First-principles data

Experiment gives PdNiGe (PbFCl type, P4/nmm) a density of 9.74 g/cm³ (X-ray density, X-ray diffraction).
Task: estimate the DFT-PBEsol result for hexagonal PdNiGe (#194).
Answer: lattice constant a 4.187 Å, lattice constant c 5.239 Å, density 9.926 g/cm³ and mean distance to the nearest neighbour 2.485 Å

As measured, unstrained ZnS (F-43m) has a = 5.41 Å (quoted from Landolt-Börnstein). As measured, unstrained ZnS (sphalerite, F-43m) has a density of 4 g/cm³ (specific gravity).
Task: estimate the DFT-PBE result for zinc-blende ZnS (#216) (-2% biaxial strain parallel to (111)).
Answer: lattice constant a 5.396 Å, density 4.123 g/cm³, mean distance to the nearest neighbour 2.332 Å, shortest distance from S to its first shell of neighbours 2.332 Å, longest distance from S to its first shell of neighbours 2.350 Å and strain normal to the (111) plane 1.245 %